DFT results

| formula | space group | theory | volume per atom [A^3/atom] | measured |
|---|---|---|---|---|
| Y2ScAl2InN6 | C2/m | PET-OMat-S (machine-learned potential) | 12.0 | - |
| tetragonal lead titanium oxide | - | DFT (PBEsol) | 12.7 | volume = 12.68 Å³/atom (298 K, diffraction) |
| In3AsSb2 | Imm2 | DFT (r2SCAN) | 32.9 | - |
| Bi2Sb2S3Te3 | Cm, #8 | MACE-MPA-0+D3(BJ) (machine-learned potential) | 28.6 | - |
| MoSe2 | P21/m | r2SCAN+D3(BJ) | 20.9 | - |
| Cd3SeTe2 | Imm2, #44 | DFT (PBEsol) | 31.8 | - |
| Nb2AlN3 | C2/m | DFT (PBEsol) | 9.8 | - |
| Na2BrF | P4/mmm | DFT (PBE) | 21.5 | - |
| rubidium auride (RbAu) | Pm-3m, #221 | DFT (r2SCAN) | 34.5 | volume = 34.41 Å³/atom (293 K, diffraction) |
| PtCuAl4 | Cmme, #67 | DFT (PBE) | 15.8 | - |
| PdPt3Ge2Si2 | Pm, #6 | MACE-MPA-0 (machine-learned potential) | 15.9 | - |
| Hf5CP2N2 | Cm | PET-OMat-S (machine-learned potential) | 14.5 | - |
| SnGe3 | R3m, #160 | PET-OMat-S (machine-learned potential) | 27.1 | - |
| BaSeO3 | P21/m | PET-OMAD-S (machine-learned potential) | 17.1 | - |
| AlIn2P2As | Cm, #8 | PBE+D3 | 25.0 | - |
| Sc2InGaO6 | P-3m1, #164 | DFT (PBEsol) | 12.2 | - |
| MoSeTe | Cm | DFT (LDA) | 22.3 | - |
| NaLiTaNbO6 | C2, #5 | DFT (PBE) | 13.3 | - |
| Ta2W | P4/mmm, #123 | MACE-MPA-0 (machine-learned potential) | 17.5 | - |
| Ti3Cr2N5 | C2/m, #12 | PET-OMat-S (machine-learned potential) | 9.2 | - |
| galena (lead sulphide) | Fm-3m, #225 | SCAN | 26.3 | volume = 26.06 Å³/atom (250 K, diffraction) |
| Al4P2SbAs | Pm, #6 | SevenNet-l3i5 (machine-learned potential) | 23.7 | - |
| cubic perovskite strontium zirconium oxide | - | PET-MAD-S 1.6+D3(BJ) (machine-learned potential) | 14.1 | SrZrO3 (Pnma): volume = 13.79 Å³/atom (diffraction) |
| Mg6S2Se3Te | Pm | DFT (r2SCAN) | 26.0 | - |